Calculated properties

| compound | space group | functional | cell volume per atom [Å^3/atom] | experiment |
|---|---|---|---|---|
| Sc2Se3 | Fddd | r²SCAN+rVV10 | 23.8 | - |
| GdFeO3-type TiYO₃ | - | r²SCAN+U+rVV10 | 11.5 | volume 11.55 Å³/atom (293 K, diffraction) |
| Mo₃CsTe₃ | P6₃/m | r²SCAN+rVV10 | 29.2 | - |
| PtZr₇Mg₂ | P4mm | r2SCAN meta-GGA | 22.2 | - |
| SnHgNa₂Se₄ | I-42m | r²SCAN+rVV10 | 30.2 | - |
| PbCs₃F₅ | P6₃mc | r2SCAN meta-GGA | 28.1 | - |
| MoMnO₄ | I4₁/a | PBE+U | 12.1 | MoMnO4 (C2/m): volume 14.23 Å³/atom (diffraction) |
| Sn₃SrCs₄Se₉ | R3 | r2SCAN meta-GGA | 36.3 | volume 34.71 Å³/atom (293 K, diffraction) |
| Mo2O3 | Immm | r²SCAN+U | 12.5 | - |
| PbCdSr₂ | Fm-3m | r2SCAN meta-GGA | 33.6 | - |
| Be₅Fe | P-3m1 | r2SCAN meta-GGA | 8.4 | - |
| GaZnNi₄ | Amm2 | r2SCAN meta-GGA | 11.3 | - |
| HgAg₂O₂ | P4₃2₁2 | r2SCAN meta-GGA | 16.2 | volume 16.05 Å³/atom (diffraction) |
| clinobarylite (Be₂BaSi₂O₇) | - | r2SCAN meta-GGA | 11.2 | volume 11.16 Å³/atom (293 K, diffraction) |
| CsInO2 | R-3m | r²SCANh | 16.8 | - |
| Ti₂Sc₃GeSi₂ | Cmcm | DFT (PBE) | 17.9 | - |